AM05 run on Sn₄PdPt (P4/mmm, no. 123) finished: cell volume per atom = 22.3 Å³ per atom
MACE-MPA-0 (machine-learned potential) run on Pd₂PtSi₄ (R3̄m, no. 166), at 3 GPa finished: cell volume per atom = 15.7 Å³ per atom
r2SCAN+rVV10 run on ZrOHI (R3̄m, no. 166) finished: electron band mass = 1.15 m₀
HSE06 run on Ga₃Al₂P₂Bi₃ (R3m, no. 160) (remark: doubtful: it includes the strain energy of another functional's geometry) finished: ΔE_f = -0.16 eV/atom
vdW-DF-cx run on solid hydrogen peroxide (HO), at 8 GPa finished: cell volume per atom = 6.0 Å³ per atom [lab value: HO (P41212) at ambient pressure: volume 8.24 Å³/atom (diffraction)]
r2SCAN run on ZnNaKTe₂ (I4̄m2, no. 119) finished: cell volume per atom = 31.5 Å³ per atom
MS0 run on GaAlIn₂TeSe₃ (Cm, no. 8) finished: electron band mass = 0.27 m₀
HSE06 run on Ga4AlAs5 (I-4m2) finished: lowest zone-center optical phonon frequency (negative if imaginary) = 63.33 cm-1
optB88-vdW run on AlGaZnNi (F4̄3m, no. 216) finished: D(E) averaged from about 0.2 eV below to about 0.2 eV above E_F = 0.573 states/eV per atom, mean magnitude of the group velocity on the Fermi surface = 6.901 10⁵ m/s
PBEsol run on Cu₆Mg₂C (Fm3̄m, no. 225) (remark: doubtful: two programs disagree under PBEsol; without LO-TO splitting) finished: highest phonon wavenumber at q = 0 (without LO–TO splitting) = 553 cm-1
SevenNet-l3i5 (machine-learned potential) run on Cu₂Ta₃ (I4/mmm, no. 139) finished: cell volume per atom = 15.8 Å³ per atom
HSE06 run on CuIr₂Y₂ (Immm, no. 71), [010] axis strained by -4.5%, remaining dimensions unchanged finished: calculated E_g = 0.00 eV
r2SCAN+rVV10 run on ZnRb₂GeSe₄ (I4̄2m, no. 121), ε_biax = -1% in the (100) plane finished: cell volume per atom = 27.1 Å³ per atom
PBEsol run on AlInCdSe₃Te (P1, no. 1), ε_[100] = +2.4%, uniaxial (remark: doubtful) finished: direction-averaged optical dielectric constant = 7.876, orientationally averaged refractive index in the long-wavelength limit = 2.806
r2SCAN run on V6WO12 (R-3) finished: calculated density = 5.915 g/cm^3, mean nearest-neighbor separation = 1.950 Å, unit-cell parameter a = 8.935 Å, lattice parameter c = 8.301 Å, average distance from the V site to its 6 nearest neighbors = 2.023 Å
PBEsol run on Be₂Cs₂BrCl₅ (Cm, no. 8) finished: direction-averaged optical dielectric constant = 2.737, orientationally averaged refractive index in the long-wavelength limit = 1.654
r2SCAN run on Cs₂SeF₂Cl₄ (I4/mmm, no. 139), [110] axis strained by +2.25%, remaining dimensions unchanged (remark: without LO-TO splitting) finished: highest phonon wavenumber at q = 0 (without LO–TO splitting) = 452 cm-1
PET-MAD-S 1.6 (machine-learned potential) run on InWO₄ (Cmmm, no. 65), ε_biax = +3% in the (001) plane (remark: without LO-TO splitting) finished: highest phonon wavenumber at q = 0 (without LO–TO splitting) = 805 cm-1
HSE06+D3 run on GaSbSe₄ (P4̄2c, no. 112) finished: cell volume per atom = 32.4 Å³ per atom
PET-OMAD-S (machine-learned potential) run on AlCd₂AgSe₄ (I4̄2m, no. 121) (remark: without LO-TO splitting) finished: highest phonon wavenumber at q = 0 (without LO–TO splitting) = 339 cm-1
r2SCAN+rVV10 run on rhombohedral graphite (carbon) (R3̄m, no. 166), ε_biax = -1.6% in the (0001) plane finished: cell volume per atom = 8.4 Å³ per atom [lab value: unstrained C (R-3m): volume 8.74 Å³/atom (diffraction)]
LDA run on NbGe₂ (niobium digermanide) (I4/mmm, no. 139), at the lattice parameters of VGe₂ finished: lowest zone-center optical phonon frequency (negative if imaginary) = 212.2 cm-1
HLE17 run on GaAl2As3 (P31m) finished: hole effective mass (harmonic mean over directions) = 0.256 m₀
r2SCAN+SOC run on MgLi₂GeSeS₃ (P1, no. 1) finished: cell volume per atom = 21.7 Å³ per atom